gallium(II) telluride, two-dimensional crystal, lattice parameters set to GaSe values / PBE / average electron effective mass 0.28 m0
FeTeSe (space group Pmn2₁), under biaxial strain of +2% in the (001) plane / PET-OMat-S (machine-learned potential) / energy difference ΔE with respect to the unstrained lattice 11.33 meV per atom / mean in-plane stress σ∥ (positive = tensile) 4.630 GPa
Sc₂AlN₃ (space group R3) / PBEsol / V/N 12 Å³/atom
Nb₃VS₈ (space group Pmm2) / PET-OMat-S (machine-learned potential) (remark: doubtful: it includes the strain energy of another functional's geometry) / heat of formation -1.0 eV atom⁻¹
InGaScAlSe₆ (space group R3) / SevenNet-l3i5 (machine-learned potential) / heat of formation -0.8 eV atom⁻¹
LaCr₉Si₄ (space group I4/mcm) / PBE / V/N 14 Å³/atom
hexagonal lanthanum(III) oxide, under biaxial strain of +2% in the (0001) plane / PET-OMat-S (machine-learned potential) / V/N 17 Å³/atom; vs experiment: unstrained La2O3 (Ia-3): volume = 18.62 Å³/atom (diffraction)
cubic perovskite lead metastannate, +1% uniaxial strain parallel to [001] / PBEsol / energy difference ΔE with respect to the unstrained lattice 0.905 meV per atom / tension-positive uniaxial stress 2.333 GPa